Crystal, Symmetry, Case, Method, Remark, Result, observed
SnHfSr₂O₆, C2/m, +2% biaxial strain in the (001) plane, AM05, -, elastic strain energy 8.971 meV per atom; mean biaxial stress (tension positive) 5.494 GPa, -
MoCr₂O₉, Cmmm, -, PBEsol, -, crystal density 3.572 g/cm³; average distance from each atom to its closest neighbor 1.805 angstrom; unit-cell parameter a 6.957 angstrom; length of lattice vector b 12.52 angstrom; unit-cell edge length c 3.673 angstrom; mean distance d_avg of the 6 nearest atoms from the Cr site 1.805 angstrom, -
HfSiC₂, P6₃mc, -, SevenNet-l3i5 (machine-learned potential), -, Hill-averaged shear modulus GH 50.61 GPa; Young's modulus E in the Hill approximation 137.3 GPa; elastic modulus C11 245.4 GPa; elastic modulus C12 105.9 GPa; elastic modulus C13 121.4 GPa; elastic modulus C33 250.5 GPa, -
Zn₃Cs₂N₂O, P6/mmm, -, LDA, without LO-TO splitting, ω_max(Γ) 919 1/cm, -
AlSc4N5, R-3m, +2% biaxial strain in the (0001) plane, r2SCAN, -, calculated E_gap 0.50 eV, -
ordered In₀.₇₅Ga₀.₂₅P, P4̄3m, -, LDA, -, cell volume per atom 23.3 A^3/atom, -
Pd₃Fe₂Mn, P2/m, on the lattice of MnFe2Ni3, r2SCAN, -, net magnetic moment μ 1.77 μ_B/atom, -
InTlK₂, F4̄3m, -, PET-OMat-S (machine-learned potential), -, formation enthalpy -0.06 eV/atom, -
SnPbO₂, P4mm, +2.4% biaxial strain in the (001) plane, LDA, -, cell volume per atom 17.9 A^3/atom, -
Ni₃CoSi₈, R3̄m, +1% uniaxial strain along [100], LDA, -, mean lateral strain ε_lat -0.331 %, -
LiRbS, P4/nmm, -, RPBE, -, cell volume per atom 25.8 A^3/atom, volume = 23.67 Å³/atom (diffraction)
Nb₂NiSr₃O₉, P3̄m1, -, PBE+U, -, largest local spin magnetic moment μ_spin 1.790 μ_B, -
Ni₂HfSi₂, I4/mmm, -, r2SCAN, -, density of electronic states g(E) within roughly 0.2 eV on either side of the Fermi level 0.484 states/eV per atom, -
NbHf₃Se₈, Pm3̄m, at 4.5 GPa, PET-OMat-S (machine-learned potential), -, cell volume per atom 22.1 A^3/atom, -
WSe3, P4/ncc, -, PBE0@PBE, -, calculated E_gap 1.53 eV, -
NbTaSc₂N₄, P3m1, at 2.5 GPa, PET-MAD-S 1.6 (machine-learned potential), -, cell volume per atom 10.7 A^3/atom, -